When monoclinic C18H8N4O2 (C2/m) (uniaxial strain ∥ [100]: +2%, transverse dimensions constant) is calculated with rVV10 (remark: doubtful), the electron effective mass is 1.32 m_e.
We ran r2SCAN+D3(BJ) on Al6Te7Se (Pm) (at 1 GPa) and found that its volume is 25.6 Å³/atom.
When Sc2Ir3Pb2 (R3m) is calculated with DFT (r2SCAN), the density is 13.36 g/cm³, the mean distance to the nearest neighbour is 2.762 Å, the lattice constant a is 4.583 Å, the lattice constant c is 22.15 Å and the mean distance from the Pb site to its first shell of neighbours is 2.935 Å.
When tetragonal PtO (platinous oxide) (P42/m) is calculated with DFT (LDA), the density of states within about 0.4 eV of the Fermi level is 0.380 states/eV per atom.
We ran DFT (r2SCAN) on hexagonal MoVP2 (P63/mmc) (cell parameters taken from MnMoP2) and found that its density of states within about 0.2 eV of the Fermi level is 0.578 states/eV per atom, its shear modulus (Hill average) is 132.4 GPa, its Young's modulus (Hill average) is 327.3 GPa, its elastic constant C11 is 297.2 GPa, its elastic constant C12 is 97.08 GPa and its elastic constant C13 is 180.9 GPa.
When tetragonal Nb9AsO25 (P4/n) (under uniaxial strain of +3% in the [110] direction) is calculated with r2SCAN+rVV10, the calculated smallest direct gap is 2.744 eV.
We ran N12-SX on orthorhombic SnPSe (Pnna) (biaxially strained by -3% in the (001) plane, cell otherwise fixed) and found that its calculated smallest direct gap is 2.259 eV.
When monoclinic C3Cl3N3 (C2/c) is calculated with HSE06+D3(BJ), the volume is 17.4 Å³/atom. When C3Cl3N3 (Pmmn) is measured, the volume is 21.63 Å³/atom (diffraction).